Within MACE-MPA-0 (machine-learned potential), rhombohedral Zn2V3MnO8 (zinc vanadium manganese oxide) (space group R-3m) (under biaxial strain of +1.5% in the (0001) plane) is found to have a volume per atom of 11.4 Å3/atom. In experiments on unstrained CoO (Fm-3m), the volume is 9.68 Å³/atom (diffraction). Within SOGGA, cubic CoO (space group Fm-3m) (under biaxial strain of -1.6% in the (110) plane) (remark: not the ground state) is found to have a volume per atom of 9.0 Å3/atom. Within rev-vdW-DF2, orthorhombic intermetallic Nb2Rh (space group Fmmm) is found to have a volume per atom of 16.7 Å3/atom. trigonal Lu3PBi2 (space group P-3m1) was studied in DFT-PBEsol, where its volume per atom equals 25.6 Å3/atom. In the lab, C3H6N10O3 (P1) at ambient pressure shows a volume of 9.53 Å³/atom (296 K, diffraction). triclinic C3H6N10O3 (space group P1) (under 8 GPa pressure) was studied in r2SCAN+D3(BJ), where its volume per atom equals 7.5 Å3/atom. rhombohedral GeBiTe3 (space group R-3) was studied in HSE06+D3, where its volume per atom equals 34.0 Å3/atom. Within MACE-MPA-0 (machine-learned potential), Rb2PbCd2Se4 (space group C2/m) is found to have a volume per atom of 32.9 Å3/atom. When NbS (P63/mmc) at ambient pressure is measured, the volume is 15.42 Å³/atom (diffraction). NiAs-type NbS (under 2.5 GPa pressure) was studied in PET-MAD-S 1.6 (machine-learned potential), where its volume per atom equals 15.4 Å3/atom. C4H12F4O2Se2Sn2 (space group P-1) was studied in DFT (LDA), where its volume per atom equals 10.5 Å3/atom. NbNiGe (space group Pnma) (-1% biaxial strain in the (001) plane) was studied in DFT (r2SCAN), where its volume per atom equals 14.0 Å3/atom. orthorhombic ordered Ba0.5Ca0.5Mg2As2 (space group Cmmm) was studied in PET-OMAD-S (machine-learned potential), where its volume per atom equals 23.9 Å3/atom. Within GFN1-xTB (tight binding), zinc-blende Si0.5Ge0.5 (space group F-43m) (ε_[001] = +2%, uniaxial) is found to have a volume per atom of 23.3 Å3/atom. MnCo2Zn (space group R-3m) was studied in MACE-MPA-0 (machine-learned potential) (remark: not the ground state), where its volume per atom equals 11.9 Å3/atom. Within DFT-PBEsol, CdSn3Se4 (space group R-3m) (R3m order with 25% unlike pairs) is found to have a volume per atom of 25.4 Å3/atom. Within r2SCAN+SOC, trigonal Al3B3Sb4As2 (space group P3m1) (under biaxial strain of -2.4% in the (0001) plane) is found to have a volume per atom of 21.0 Å3/atom. triclinic PtS2Cl6 (space group P-1) was studied in r2SCAN+D3(BJ), where its volume per atom equals 24.8 Å3/atom. orthorhombic intermetallic MnCo2Ni4Pt (space group Fmm2) was studied in MACE-MPA-0 (machine-learned potential), where its volume per atom equals 12.0 Å3/atom. triclinic SrCu2BiF8 (strontium copper bismuth fluoride) (space group P-1) was studied in DFT-PBEsol, where its volume per atom equals 14.3 Å3/atom. Within rev-vdW-DF2, trigonal Sn3Ta2S6Se4 (space group P3m1) (under 1.5 GPa pressure) is found to have a volume per atom of 21.7 Å3/atom. cubic intermetallic YPdAu4 (space group F-43m) was studied in hybrid DFT (HSE06), where its volume per atom equals 19.2 Å3/atom. Within PET-OMat-S (machine-learned potential), orthorhombic intermetallic Ta2Ni5Pd5 (space group Pmmm) is found to have a volume per atom of 13.8 Å3/atom. Within DFT-PBEsol, rhombohedral Ba6Ni5O15 (barium nickel oxide) (space group R32) is found to have a volume per atom of 13.6 Å3/atom. Within r2SCAN+D3(BJ), orthorhombic CuC2N3 (space group Cmcm) is found to have a volume per atom of 12.7 Å3/atom. Within rVV10, CAl4Cl6O (space group R3m) is found to have a volume per atom of 26.0 Å3/atom.